Computed values

We ran TASK on sillenite-type TiBi₁₂O₂₀ (on the r2SCAN structure) and found that its computed band gap E_g is 3.76 eV. When it is measured, the band gap is 3.1 eV (optical absorption edge).